ZnScPO (space group No. 129) by hybrid DFT (HSE06) → calculated band-gap energy 1.58 eV
Ba2SeS2 (space group No. 36) by DD-r2SCANH → calculated band-gap energy 3.09 eV
Mg4SSe3 (space group Cm) by DFT (LDA) → calculated band-gap energy 2.53 eV
Ti3RhAl3Sn2 (space group P-62m) by DFT (LDA) → calculated band-gap energy 0.00 eV
ZnCdSi2As4 (space group No. 82) by hybrid DFT (HSE06) → calculated band-gap energy 1.66 eV
Al4W2La (space group No. 139) by HISS+SOC → calculated band-gap energy 0.00 eV
RbGaTe2 (space group I4/mcm) by CAM-B3LYP → calculated band-gap energy 4.23 eV
ZnCaP (space group No. 12), uniaxial strain ∥ [010]: +3% by DFT (r2SCAN) → calculated band-gap energy 0.82 eV
Rb3Cs3Cl2Br4 (space group No. 5) by hybrid DFT (HSE06) → calculated band-gap energy 5.48 eV
TiNbSiGe (space group Pmm2) by HSE03 (remark: doubtful) → calculated band-gap energy 0.00 eV
AlSc2N3 (space group No. 164), (0001) in-plane biaxial strain of -1.5% by hybrid DFT (HSE06) → calculated band-gap energy 1.42 eV
Cd4BeTe5 (space group R3m), -1% uniaxial strain along [0001] by hybrid DFT (HSE06) → calculated band-gap energy 1.80 eV
GaIrV (space group No. 107) by HSE03 → calculated band-gap energy 0.00 eV
Nb3C (space group No. 71) by DFT (r2SCAN) → calculated band-gap energy 0.00 eV
AgCuAl6 (space group Cmmm) by hybrid DFT (HSE06) → calculated band-gap energy 0.00 eV
AlAuTi (space group No. 189) by MS-PBEl → calculated band-gap energy 0.00 eV
Mo3WTe8 (space group No. 44) by optB88-vdW → calculated band-gap energy 0.78 eV
Ga4HgSb4Te (space group No. 160) by hybrid DFT (HSE06) → calculated band-gap energy 0.49 eV
Y2NBi (space group No. 129), (110) in-plane biaxial strain of -1% by hybrid DFT (HSE06) → calculated band-gap energy 0.00 eV
CdZn3Se3Te (space group Pmm2), -1.2% uniaxial strain along [010] by HISS+SOC → calculated band-gap energy 1.91 eV
Ta2NbSi3C6 (space group P3m1) by DFT (r2SCAN) → calculated band-gap energy 0.00 eV
Ga2Al4N3As3 (space group Cm), -0.8% uniaxial strain along [100] by DFT-PBEsol → calculated band-gap energy 0.00 eV
Zn2MgO3 (space group No. 119), (001) in-plane biaxial strain of +1% by RS-DDH → calculated band-gap energy 3.76 eV; vs measured: Zn2MgO3 (alloy, P63mc): band gap 3.99 eV (film, optical transmission)
Ti2TaZr (space group No. 225) by PBEsol+DMFT → calculated band-gap energy 0.00 eV
Cu4AgHf (space group No. 216) by hybrid DFT (HSE06) → calculated band-gap energy 0.00 eV
GeSi8C (space group No. 160), under 16 GPa by GFN1-xTB (tight binding) → calculated band-gap energy 0.00 eV
tetradymite (Bi2Te2S) (space group No. 166) by GW (G₀W₀@HSE06) → calculated band-gap energy 0.81 eV; vs measured: band gap 0.22 eV (polycrystal, from the Seebeck coefficient against temperature)
AlCsS2 (space group No. 15), uniaxial strain ∥ [010]: +0.8% by sX-LDA → calculated band-gap energy 3.82 eV
cadmium metastannate (CdSnO3) (space group No. 11) by GW (G₀W₀@HSE06) → calculated band-gap energy 2.83 eV; vs measured: CdSnO3 (Pnma): band gap 3.0 eV (powder)
CaCu2SiS4 (space group I-42m) by hybrid DFT (HSE06) → calculated band-gap energy 3.10 eV
HgAg2Li3At6 (space group No. 157) by hybrid DFT (HSE06) → calculated band-gap energy 0.00 eV
Mo2Nb (space group No. 63) by HISS → calculated band-gap energy 0.00 eV